Simulation summary

When hexagonal Laves phase Al₂Zr is calculated with WC, the electronic DOS in a window of about ±0.4 eV centered on the Fermi energy is 0.376 states/eV per atom.
We ran GGA-PBEsol on the (110) surface of Mg2Si (space group Fm-3m) (11.2 Å film) and found that its electron affinity is 3.72 eV.
When Sc2AlGaO6 (space group R3) is calculated with DFT-LDA (remark: doubtful), the electron band mass is 0.83 m₀.
We ran GGA-PBEsol on a (100)-oriented film of MoSi₂ (around 8 angstroms thick, outermost molybdenum swapped out for tungsten) and found that its electronic DOS in a window of about ±0.2 eV centered on the Fermi energy is 0.574 states/eV per atom.
When the (100) face of ferroselite (FeSe₂) (d_slab = 7.0 Å) is calculated with GGA-PBE (remark: doubtful), the electron work function is 4.49 eV.
We ran GGA-PBE on zinc-blende InSb (space group F-43m) and found that its atomic volume is 36.4 Å^3/atom. Experiment gives it a volume of 33.98 Å³/atom (diffraction).
When a zinc-blende CTa(110) slab (d_slab = 8.5 Å) is calculated with GGA-PBEsol, the electronic DOS in a window of about ±0.2 eV centered on the Fermi energy is 0.348 states/eV per atom.
When hexagonal SeTeW (space group P6₃mc, no. 186) is calculated with rVV10, the atomic volume is 23.8 Å^3/atom.